{"formula": "Cd₂ZnS₃", "sg": "C2, No. 5", "xc": "PBEsol", "shortest center-to-vertex distance in the S coordination polyhedron [Å]": 2.330, "maximum first-shell S–neighbour separation r_max [Å]": 2.524}
{"formula": "Ga₄B₃P₇", "sg": "Cm, No. 8", "xc": "PET-OMat-S+D3(BJ) (machine-learned potential)", "formation enthalpy [eV atom⁻¹]": -0.3}
{"formula": "TaW₂N₃", "sg": "P6̄m2, No. 187", "case": "uniaxially strained by +1% along [0001]", "xc": "r2SCAN", "calculated band gap [eV]": 0.0}
{"formula": "Li2FeTe2", "sg": "P-4m2", "case": "-1% biaxial strain in the (001) plane", "xc": "PBE", "remark": "not the ground state", "strain perpendicular to the (001) plane [%]": 1.001}
{"formula": "WNi₂Al", "sg": "Fm3̄m, No. 225", "case": "at 8 gigapascals", "xc": "PBEsol", "mean density of states in a window of roughly ±0.2 eV centred on E_F [states/eV per atom]": 0.626}
{"formula": "MgSnZn₂O₄", "sg": "P4̄2m, No. 111", "case": "uniaxially strained by +0.8% along [001]", "xc": "PBE", "cell parameter a [Å]": 4.843, "unit-cell parameter c [Å]": 4.789, "crystal density [g/cm³]": 4.994, "⟨d_NN⟩ [Å]": 2.060, "shortest center-to-vertex distance in the Mg coordination polyhedron [Å]": 2.026, "maximum first-shell Mg–neighbour separation r_max [Å]": 2.026}
{"formula": "Sr2HfTiO6", "sg": "P4/mbm", "xc": "SevenNet-l3i5 (machine-learned potential)", "formation enthalpy [eV atom⁻¹]": -3.3}
{"formula": "Heusler TiCo₂Sn", "sg": "Fm3̄m, No. 225", "case": "uniaxially strained by +1% along [110]", "xc": "PBEsol", "average Fermi velocity [10⁵ m/s]": 2.719, "largest local spin magnetic moment μ_spin [Bohr magnetons]": 1.013, "strain energy [meV/atom]": 0.885, "stress along the uniaxial loading direction (positive for tension) [GPa]": 2.265, "experiment": "unstrained TiCo2Sn (Fm-3m): ordered moment 1.03 μB (for Co, Moment per Co)"}
{"formula": "ScIn3N4", "sg": "P3m1", "case": "-0.8% biaxial strain in the (0001) plane", "xc": "PBEsol", "calculated band gap [eV]": 0.6}
{"formula": "W₂GeSi₃", "sg": "I4₁md, No. 109", "case": "uniaxially strained by +1% along [001]", "xc": "PBEsol", "mean density of states in a window of roughly ±0.4 eV centred on E_F [states/eV per atom]": 0.165}
{"formula": "Sr3AlNbO7", "sg": "I4mm", "xc": "rSCAN", "hole effective mass (harmonic mean over directions) [mₑ]": 1.335}
{"formula": "Pb2HfTiO6", "sg": "P4/mmm", "xc": "SevenNet-0 (machine-learned potential)", "cell volume per atom [Å³ per atom]": 14}
{"formula": "Sr₂CaTi₂O₇", "sg": "I4mm, No. 107", "xc": "LDA", "calculated band gap [eV]": 1.8}
{"formula": "half-Heusler ZrNiGe", "sg": "F-43m", "xc": "MACE-MPA-0 (machine-learned potential)", "bulk modulus K [GPa]": 154}
{"formula": "BPO₄", "sg": "P1, No. 1", "xc": "PBEsol", "energy per atom referenced to the P3121 atomic arrangement [meV/atom]": 99.11}
{"formula": "InGa₄PSb₄", "sg": "R3m, No. 160", "case": "+3% biaxial strain in (101̄0), no Poisson relaxation", "xc": "PBEsol", "⟨d_NN⟩ [Å]": 2.641, "shortest center-to-vertex distance in the In coordination polyhedron [Å]": 2.587, "maximum first-shell In–neighbour separation r_max [Å]": 2.786}
{"formula": "W₂SSe₃", "sg": "P3̄m1, No. 164", "xc": "LDA", "CBM effective mass [mₑ]": 0.49}
{"formula": "Hg₄Sb", "sg": "R3̄m, No. 166", "case": "at 3 gigapascals", "xc": "PBEsol", "cell volume per atom [Å³ per atom]": 23}
{"formula": "α-Sn", "sg": "Fd3̄m, No. 227", "xc": "RPBE", "mean density of states in a window of roughly ±0.2 eV centred on E_F [states/eV per atom]": 0.081}
{"formula": "NbO₂", "sg": "I4₁/a, No. 88", "xc": "PBEsol", "cell volume per atom [Å³ per atom]": 12}
{"formula": "LaNi₂Si", "sg": "R3̄m, No. 166", "xc": "r2SCAN", "cell volume per atom [Å³ per atom]": 17, "experiment": "volume 17.63 Å³/atom (293 K, diffraction)"}
{"formula": "NiSi₃P₄", "sg": "I4̄2m, No. 121", "case": "uniaxially strained by +3% along [110]", "xc": "LDA", "strain energy [meV/atom]": 7.492, "stress along the uniaxial loading direction (positive for tension) [GPa]": 4.652}
{"formula": "Tl₂VCS", "sg": "P6̄m2, No. 187", "xc": "PBE", "mean density of states in a window of roughly ±0.2 eV centred on E_F [states/eV per atom]": 0.536, "electron spin polarization in an energy window around E_F [%]": 74.30, "largest local spin magnetic moment μ_spin [Bohr magnetons]": 1.029}
{"formula": "Pb₂TiRuO₆", "sg": "I4/m, No. 87", "case": "uniaxially strained by +1.6% along [001]", "xc": "PBEsol", "cell volume per atom [Å³ per atom]": 12}
{"formula": "Sn₂GeSi₇", "sg": "Cm, No. 8", "case": "+2% biaxial strain in (010), no Poisson relaxation", "xc": "PET-OMat-S (machine-learned potential)", "strain energy [meV/atom]": 9.530, "average in-plane stress (σ_xx + σ_yy)/2 (tensile > 0) [GPa]": 3.156}
{"formula": "Al₃PAs₂", "sg": "Cm, No. 8", "xc": "PET-MAD-S 1.6+D3(BJ) (machine-learned potential)", "arithmetic mean of the Voigt and Reuss shear moduli [GPa]": 42.71, "isotropic Young's modulus in the Voigt–Reuss–Hill (VRH) scheme [GPa]": 107.3, "max. Γ phonon freq. (computed cell) [cm⁻¹]": 416.0, "energy per atom referenced to the Imm2 atomic arrangement [meV/atom]": 2.137}
{"formula": "Ge₂SiN₄", "sg": "R3m, No. 160", "case": "+4.5% biaxial strain in (112̄0), no Poisson relaxation", "xc": "PBEsol", "⟨d_NN⟩ [Å]": 1.925, "shortest center-to-vertex distance in the Ge coordination polyhedron [Å]": 1.923, "maximum first-shell Ge–neighbour separation r_max [Å]": 2.100}
{"formula": "cubic double perovskite Ba₂MgWO₆", "case": "-0.8% (001) biaxial strain", "xc": "CHGNet 0.3.0 (machine-learned potential)", "strain energy [meV/atom]": 0.784, "average in-plane stress (σ_xx + σ_yy)/2 (tensile > 0) [GPa]": -1.172}
{"formula": "EuTe", "sg": "Fm3̄m, No. 225", "xc": "LDA", "remark": "doubtful", "mean density of states in a window of roughly ±0.2 eV centred on E_F [states/eV per atom]": 0.704, "electron spin polarization in an energy window around E_F [%]": 81.33}
{"formula": "Cu₅Zn", "sg": "P3̄m1, No. 164", "xc": "PBEsol", "cell parameter a [Å]": 2.552, "unit-cell parameter c [Å]": 12.45, "crystal density [g/cm³]": 9.063, "⟨d_NN⟩ [Å]": 2.527, "shortest center-to-vertex distance in the Zn coordination polyhedron [Å]": 2.552, "maximum first-shell Zn–neighbour separation r_max [Å]": 2.586}
{"formula": "TaMo₂Cu₂Al₆", "sg": "Cm, No. 8", "xc": "revTPSS", "calculated band gap [eV]": 0.0}
{"formula": "MnPC", "sg": "Pmm2, No. 25", "case": "keeping the RePC lattice", "xc": "PBE", "⟨d_NN⟩ [Å]": 1.881, "mean Mn-site bond distance (CN = 2) [Å]": 2.296}